LDA predicts that Ga7N6As (#160) has an average volume per atom of 12.4 Å^3/atom.
r2SCAN predicts that NaNbN2 (#166) (+3% biaxial strain in the (0001) plane) (remark: doubtful) has a reciprocal of the direction-averaged inverse hole effective mass of 0.332 m₀.
SCAN gives wurtzite HgTe a theoretical band gap of 0.00 eV. When HgTe (F-43m) is measured, the band gap is 0 eV (a semimetal, at an unstated temperature).
MACE-MPA-0 (machine-learned potential) predicts that Li2TiO3 (#15) has an average volume per atom of 9.0 Å^3/atom.
PET-OMat-S (machine-learned potential) gives chalcopyrite AgInSe2 (#122) (+2% biaxial strain in the (001) plane) a lowest optical-branch frequency at the BZ center (negative for an imaginary mode) of 29.69 1/cm.
r²SCAN+D3(BJ) predicts that zinc-blende InP (#216) (-0.5% uniaxial strain along [110]) has an energy relative to the unstrained structure of 0.203 meV/atom and a uniaxial normal stress (compression negative) of -0.473 GPa.
revPBE gives C15 HfZn2 (#227) (+3% shear strain between [001] and [110]) a theoretical band gap of 0.00 eV. When unstrained HfZn2 (cubic Laves, MgCu2 type, Fd-3m) is measured, the band gap is 0 eV (a metal, no gap).
r2SCAN predicts that an atomically thin sheet of SnHgBi4Te8 (remark: doubtful) has an ionisation energy of 5.44 eV.
r²SCAN+rVV10 predicts that In3Ga3WO12 (#146) (-1% biaxial strain in the (0001) plane) has an average volume per atom of 11.1 Å^3/atom.
PBEsol gives In3NAs2 (#119) an elastic stiffness c44 of 34.48 GPa, a ν (Hill average) of 0.329, an empirically estimated Vickers hardness of 4.199 GPa, a longitudinal sound speed in the polycrystalline material of 4.248 km/s, a transverse elastic wave velocity in the polycrystal of 2.145 km/s and a Debye temperature derived from elastic moduli of 250.8 K.
PBEsol gives ordered GaP0.75Sb0.25 (#160) (on the lattice of In4P3Sb) a lowest optical-branch frequency at the BZ center (negative for an imaginary mode) of 47.96 1/cm.
PBE gives NbCo2 (#227) (on the lattice of NbRu2) a net magnetic moment μ of 0.93 μB/atom.